orthorhombic ordered YSc0.5In0.5N2 [Cmmm], 8 GPa | DFT (PBEsol) (remark: doubtful) | mean electronic relative permittivity 10.14 | long-wavelength refractive index (mean over directions) 3.184
monoclinic NaCu2Ag3Cl6 [C2] | DFT (r2SCAN) (remark: doubtful) | mean electronic relative permittivity 3.713 | long-wavelength refractive index (mean over directions) 1.927
monoclinic Cs2KInBr4 [P2/m] | DFT (PBEsol) | mean electronic relative permittivity 3.241 | long-wavelength refractive index (mean over directions) 1.800
ZnTe [F-43m], +1.6% uniaxial strain along [111] | DFT (PBEsol) (remark: doubtful) | mean electronic relative permittivity 9.163 | long-wavelength refractive index (mean over directions) 3.027; vs experiment: unstrained ZnTe (F-43m): electronic permittivity 7.28 (300 K); unstrained ZnTe (cubic (-43m), F-43m): refractive index 2.91 (at 700 nm)
rhombohedral NaAcTe2 [R-3m] | DFT (PBEsol) | mean electronic relative permittivity 6.887 | long-wavelength refractive index (mean over directions) 2.624 | birefringence (extraordinary less ordinary index) -0.248
monoclinic ordered Cs0.5Rb0.5AuTeSe2 [C2], +1% [100] uniaxial strain | DFT (PBEsol) (remark: doubtful) | mean electronic relative permittivity 10.38 | long-wavelength refractive index (mean over directions) 3.222
rhombohedral HgZn5S4Te2 [R3] | DFT (PBEsol) (remark: doubtful) | mean electronic relative permittivity 7.809 | long-wavelength refractive index (mean over directions) 2.795
monoclinic RbKNa4H6 [C2/m] | DFT (PBEsol) | mean electronic relative permittivity 3.072 | long-wavelength refractive index (mean over directions) 1.753
Ca2Nb2O7 [C2/m] | HLE16 | mean electronic relative permittivity 3.261 | long-wavelength refractive index (mean over directions) 1.806; vs experiment: Ca2Nb2O7 (phase not stated): refractive index 2.16 (single crystal, middle principal value)
Sr2AsCl [R-3m] | DFT (LDA) (remark: doubtful) | mean electronic relative permittivity 6.566 | long-wavelength refractive index (mean over directions) 2.562
Au2Cu2TiS4 [I-42m] | DFT (PBEsol) (remark: doubtful) | mean electronic relative permittivity 11.36 | long-wavelength refractive index (mean over directions) 3.371
orthorhombic BeCd3Se2Te2 [Pmm2] | BLYP (remark: doubtful) | mean electronic relative permittivity 8.222 | long-wavelength refractive index (mean over directions) 2.868
wurtzite gallium phosphide | BLYP (remark: doubtful) | mean electronic relative permittivity 10.82 | long-wavelength refractive index (mean over directions) 3.290; vs experiment: GaP (F-43m): electronic permittivity 9.075 (single crystal), refractive index 3.3495 (at 600 nm, minimum deviation in a prism)
phenacite-type germanium nitride, shear strain of +1.2% between the [1-100] and [11-20] directions | EV93 | mean electronic relative permittivity 4.791 | long-wavelength refractive index (mean over directions) 2.189; vs experiment: unstrained Ge3N4 (Fd-3m): refractive index 2.4 (Brillouin scattering combined with laser ultrasonics)
monoclinic ordered Ba0.25Sr0.5Ca0.25Se0.25S0.75 [Pm] | SG4 | mean electronic relative permittivity 5.110 | long-wavelength refractive index (mean over directions) 2.260
orthorhombic Sc2SeS2 [Fdd2] | DFT (r2SCAN) (remark: doubtful) | mean electronic relative permittivity 7.578 | long-wavelength refractive index (mean over directions) 2.753
rhombohedral KBiSe2 [R3m], 3 GPa | r2SCAN+D3(BJ)-ATM | mean electronic relative permittivity 8.204 | long-wavelength refractive index (mean over directions) 2.864
tetragonal Ca3PbS4 [P4/mmm] | DFT (PBEsol) (remark: doubtful) | mean electronic relative permittivity 7.871 | long-wavelength refractive index (mean over directions) 2.806
rhombohedral CsIBr6 [R-3m] | EV93 | mean electronic relative permittivity 5.215 | long-wavelength refractive index (mean over directions) 2.284
tetragonal Li2BeGeSe4 [I-4] | r2SCAN+D3(BJ) | mean electronic relative permittivity 5.475 | long-wavelength refractive index (mean over directions) 2.340 | birefringence (extraordinary less ordinary index) 0.096
orthorhombic Cs2SnBrI3 [Immm] | DFT (r2SCAN) (remark: doubtful: two programs disagree under PBEsol) | mean electronic relative permittivity 4.822 | long-wavelength refractive index (mean over directions) 2.196
monoclinic CsK3Au2BiSb [Pm] | r2SCAN+D4 (remark: doubtful) | mean electronic relative permittivity 7.188 | long-wavelength refractive index (mean over directions) 2.681
spinel cadmium indate [Fd-3m], (110) biaxial strain, ε = -2% | DFT (PBEsol) (remark: doubtful) | mean electronic relative permittivity 5.002 | long-wavelength refractive index (mean over directions) 2.236
tetragonal ordered Cs0.5Rb0.5NaS [P4mm] | r2SCAN+D3(BJ) | mean electronic relative permittivity 3.464 | long-wavelength refractive index (mean over directions) 1.861 | birefringence (extraordinary less ordinary index) 0.006
monoclinic Ra2SrSeS2 [C2/c] | DFT (PBEsol) | mean electronic relative permittivity 5.051 | long-wavelength refractive index (mean over directions) 2.247
monoclinic LaY2Tl3S3TeSe2 [Cm] | DFT (PBEsol) | mean electronic relative permittivity 8.371 | long-wavelength refractive index (mean over directions) 2.893
RbLiGeF6 [P312], on the lattice of CsLiGeF6 | SOGGA11 | mean electronic relative permittivity 1.780 | long-wavelength refractive index (mean over directions) 1.334 | birefringence (extraordinary less ordinary index) -0.002
monoclinic Au2CaGeSe2Te2 [C2] | DFT (PBEsol) (remark: doubtful) | mean electronic relative permittivity 11.52 | long-wavelength refractive index (mean over directions) 3.394
LiCaCl3 [R3c] | DFT (r2SCAN) | mean electronic relative permittivity 2.733 | long-wavelength refractive index (mean over directions) 1.653 | birefringence (extraordinary less ordinary index) -0.004
wurtsalt ZnZrN2 [P3m1] | r2SCAN+D3(BJ)-ATM | mean electronic relative permittivity 7.932 | long-wavelength refractive index (mean over directions) 2.816 | birefringence (extraordinary less ordinary index) -0.288
hexagonal SrCdOSe [P6_3mc], at the lattice parameters of BaCdOSe | DFT (PBEsol) (remark: doubtful) | mean electronic relative permittivity 5.633 | long-wavelength refractive index (mean over directions) 2.373
orthorhombic ordered Cs0.75K0.25I [Cmmm] | r2SCAN+D4 | mean electronic relative permittivity 2.679 | long-wavelength refractive index (mean over directions) 1.637